First-principles data

CO (Pnma) by rev-vdW-DF2 => volume 20.9 Å³/atom
CdAl2O4 (R3m) by r2SCAN+D3(BJ) => volume 10.5 Å³/atom
MnMo5 (Cmmm) by r2SCAN+rVV10 (remark: not the ground state) => volume 15.2 Å³/atom
tetragonal ZnMgSrSi2 (#131) by r2SCAN meta-GGA => volume 20.7 Å³/atom
Pt3Al (Pm-3m), -1.6% biaxial strain in the (110) plane by HSE06 hybrid DFT => volume 14.4 Å³/atom
tetragonal In2WOF5 (#107), pressurized to 6 GPa by r2SCAN meta-GGA => volume 15.1 Å³/atom
L12 InAg3, +2.4% strain applied along the [110] axis by SevenNet-l3i5 (machine-learned potential) => volume 19.1 Å³/atom; vs expt.: unstrained InAg3 (Pm-3m): volume 17.79 Å³/atom (diffraction)
tetragonal Fe2MnNb3 (#123) by SevenNet-l3i5 (machine-learned potential) => volume 14.2 Å³/atom
orthorhombic Sc4SiPS2 (#66) by PET-OMat-S (machine-learned potential) => volume 18.7 Å³/atom
rhombohedral Ba3SiS4O (#160) by DFT (PBEsol) => volume 27.3 Å³/atom
tetragonal MnWCaP2 (#119) by PET-OMat-S (machine-learned potential) (remark: doubtful: it relaxed to a cell whose proportions differ from the given one's by over 8%) => volume 17.6 Å³/atom
triclinic C7H6N4O (#2) by r2SCAN+D3(BJ) => volume 10.2 Å³/atom
CuGa2Te4 (I-42m), started as I-42m by r2SCAN meta-GGA => volume 29.4 Å³/atom
rhombohedral Cr3V3Ge2 (#155), -1.6% (0001) biaxial strain by DFT (PBEsol) => volume 12.0 Å³/atom
C11b AlCr2 (#139) by PET-MAD-S 1.6 (machine-learned potential) => volume 12.4 Å³/atom
rhombohedral PbRhSrBa (#160) by DFT (PBEsol) => volume 38.7 Å³/atom
tetragonal Ni3Co3IrMo (#115) by DFT-LDA (remark: doubtful) => volume 11.0 Å³/atom
monoclinic ordered Mo0.25W0.75Te2 (#8) by r2SCAN+D3(BJ) => volume 26.0 Å³/atom
rhombohedral ordered Hg0.2Cd0.8Se0.4Te0.6 (#160) by DFT (PBEsol) => volume 31.9 Å³/atom
orthorhombic Ni3Co5 (#65), +0.75% strain applied along the [100] axis by r2SCAN meta-GGA => volume 10.6 Å³/atom
BeMgHgSe3 (Cm) by HSE06 hybrid DFT => volume 23.7 Å³/atom
In5AlAs6 (Pm) by BEEF-vdW => volume 29.0 Å³/atom
tetragonal Zn3Cr (#139) by PET-OMat-S (machine-learned potential) => volume 14.4 Å³/atom
Mg4La4N4SO3 (Cm), +3% biaxial strain in the (001) plane by HSE06 hybrid DFT => volume 17.8 Å³/atom